First-principles data

| Crystal | Symmetry | Case | Functional | Result | measured |
|---|---|---|---|---|---|
| ordered Hf0.25Ti0.75Si | Pmmm, no. 47 | -1% biaxial strain in the (001) plane | DFT-PBE | a 3.672 angstrom; b lattice parameter 4.285 angstrom; unit-cell edge length c 7.720 angstrom; calculated density 5.938 g/cc; ⟨d_NN⟩ 2.644 angstrom; minimum first-shell distance around Hf 2.714 angstrom | - |
| NiAs-type molybdenum mononitride | P63/mmc, no. 194 | - | DFT-PBEsol | a 2.831 angstrom; unit-cell edge length c 5.646 angstrom; calculated density 9.319 g/cc; ⟨d_NN⟩ 2.160 angstrom | MoN (hexagonal): density = 9.18 g/cm³ (theoretical density) |
| YCl | R-3m | - | r2SCAN+D3(BJ) | a 3.734 angstrom; unit-cell edge length c 27.79 angstrom; calculated density 3.692 g/cc; ⟨d_NN⟩ 2.761 angstrom; d_min(Y–any atom) 2.761 angstrom | - |
| Si4GeSn3 | Cm | +2.4% biaxial strain in the (001) plane | DFT-PBE | a 8.620 angstrom; b lattice parameter 8.547 angstrom; unit-cell edge length c 5.851 angstrom; calculated density 4.169 g/cc; ⟨d_NN⟩ 2.531 angstrom; minimum first-shell distance around Ge 2.511 angstrom | - |
| BaCu2Se2 | I4/mmm | - | DFT-PBEsol | a 3.990 angstrom; unit-cell edge length c 12.94 angstrom; calculated density 6.809 g/cc; ⟨d_NN⟩ 2.649 angstrom | a = 4.04 Å |
| IrMo | R-3m, no. 166 | +1.5% biaxial strain in the (0001) plane | DFT-PBEsol | a 2.773 angstrom; unit-cell edge length c 13.45 angstrom; calculated density 16.02 g/cc; ⟨d_NN⟩ 2.754 angstrom; minimum first-shell distance around Ir 2.754 angstrom; first-shell Ir bond distance (max.) 2.773 angstrom | - |
| LiGe3O4 | Cmmm | at 20 GPa | DFT-PBE | a 6.258 angstrom; b lattice parameter 8.523 angstrom; unit-cell edge length c 3.112 angstrom; calculated density 5.779 g/cc; ⟨d_NN⟩ 2.097 angstrom; mean Ge-site bond distance (CN = 6) 2.217 angstrom | - |
| ordered Ta0.25Nb0.75S2 | C2/m, no. 12 | at 5 GPa | DFT-PBEsol | a 12.30 angstrom; b lattice parameter 6.465 angstrom; unit-cell edge length c 5.353 angstrom; calculated density 5.586 g/cc; ⟨d_NN⟩ 2.405 angstrom; mean S-site bond distance (CN = 3) 2.415 angstrom | - |
| C6Si5Sn | P3m1, no. 156 | - | DFT-PBE | a 3.177 angstrom; unit-cell edge length c 15.68 angstrom; calculated density 4.014 g/cc; ⟨d_NN⟩ 1.908 angstrom; minimum first-shell distance around C 1.850 angstrom; first-shell C bond distance (max.) 2.060 angstrom | - |
| PtSn4 | Ccce | -3.6% biaxial strain in the (001) plane | DFT (r2SCAN) | a 6.236 angstrom; b lattice parameter 11.11 angstrom; unit-cell edge length c 6.591 angstrom; calculated density 9.741 g/cc; ⟨d_NN⟩ 2.767 angstrom; minimum first-shell distance around Sn 2.767 angstrom | PtSn4 (Ccce): a = 6.426, b = 11.381, c = 6.397 Å (diffraction, on the paper's own axes) |
| BiO3Ru | R3c, no. 161 | +3% biaxial strain in the (0001) plane | DFT-PBEsol | a 5.906 angstrom; unit-cell edge length c 12.05 angstrom; calculated density 9.798 g/cc; ⟨d_NN⟩ 2.132 angstrom; minimum first-shell distance around Ru 2.062 angstrom; first-shell Ru bond distance (max.) 2.086 angstrom | - |
| C7Si6Sn | R3m, no. 160 | - | DFT-PBEsol | a 3.148 angstrom; unit-cell edge length c 54.31 angstrom; calculated density 3.968 g/cc; ⟨d_NN⟩ 1.897 angstrom; minimum first-shell distance around C 1.843 angstrom; first-shell C bond distance (max.) 2.043 angstrom | - |
| π-gadolinium borate | C2/c, no. 15 | - | PBE+U | a 11.57 angstrom; b lattice parameter 6.690 angstrom; unit-cell edge length c 9.757 angstrom; β angle of the conventional unit cell 112.9 ° | a = 11.497, b = 6.64, c = 9.68 Å (powder XRD, on the paper's own axes) |
| Ge2O8SiZr | C2, no. 5 | -1.5% biaxial strain in the (001) plane | DFT-PBEsol | a 7.294 angstrom; b lattice parameter 7.237 angstrom; unit-cell edge length c 7.449 angstrom; calculated density 3.316 g/cc; ⟨d_NN⟩ 1.714 angstrom; minimum first-shell distance around Ge 1.737 angstrom | - |
| MnSSeZn | P3m1, no. 156 | -0.8% biaxial strain in the (0001) plane | DFT-PBE | a 3.978 angstrom; unit-cell edge length c 26.53 angstrom; calculated density 4.226 g/cc; ⟨d_NN⟩ 2.432 angstrom; minimum first-shell distance around Zn 2.362 angstrom; first-shell Zn bond distance (max.) 2.476 angstrom | - |
| Pd2Ni2SiGe3 | Pm | +1.5% biaxial strain in the (001) plane | DFT-PBEsol | a 5.566 angstrom; b lattice parameter 3.538 angstrom; unit-cell edge length c 5.850 angstrom; calculated density 8.306 g/cc; ⟨d_NN⟩ 2.389 angstrom; minimum first-shell distance around Ge 2.396 angstrom | - |